PBE predicts that the (10-10) surface plane of trigonal CoRu (space group #164) (4.6 Å film) has a net magnetic moment μ of 0.87 μB/atom.
PBE gives the (001) surface plane of α-Sn (16.3 Å film, hydrogen-capped) an ionization energy of 4.55 eV.
vdW-DF-C09 predicts that As substituting for S (next to 3 Ta) in TaMoS2Se2 (space group P3m1) (1 in 8) has a N(E) within ~0.4 eV of EF of 0.377 states/eV per atom.
PBEsol predicts that cubic ordered Li2Se0.25S0.75 (space group #221) has a formation enthalpy of -1.33 eV/atom.
As measured, Si3N4 (P63/m) has a formation enthalpy of -828 kJ/mol (powder, 298.15 K, fluorine combustion calorimetry). LDA gives β-Si3N4 (space group P63/m) (remark: doubtful: it includes the strain energy of another functional's geometry) a formation enthalpy of -1.52 eV/atom.
LDA gives gallium replacing lithium in cubic CdLi (space group #227) (1 in 16) a substitution energy E_sub of 0.32 eV.
PBE gives the (11-20) surface plane of rhombohedral C2ScTa (space group #166) (4.8 Å film) a N(E) within ~0.2 eV of EF of 0.474 states/eV per atom.
PBEsol gives Ti2ZrCN2 (space group I4mm) an average volume per atom of 10.5 Å³ per atom.
MACE-MPA-0 (machine-learned potential) predicts that a neutral aluminum-on-boron antisite defect in tetragonal AlAs2B (space group #115) (32-atom cell, from the pure elements) has a defect formation energy of -1.33 eV.
PET-OMat-S (machine-learned potential) predicts that tetragonal CoIr (space group #123) (remark: doubtful: the cell and its end members may not have kept one structure) has a mixing energy relative to Ir and Co in the Fm-3m structure of 25.03 meV atom⁻¹.
r2SCAN gives a (001)-oriented film of GeNi (about 12 Å thick) a N(E) within ~0.2 eV of EF of 0.424 states/eV per atom.
PBEsol predicts that NbVB4 (space group Immm) has a N(E) within ~0.4 eV of EF of 0.380 states/eV per atom, an unscreened plasma energy averaged over polarisation directions of 6.197 eV, an orientationally averaged ρλ figure of merit of 7.065 10⁻¹⁶ Ω m² and an enthalpy of mixing ΔH_mix from the P6/mmm end members NbB2 and VB2 of 30.03 meV atom⁻¹.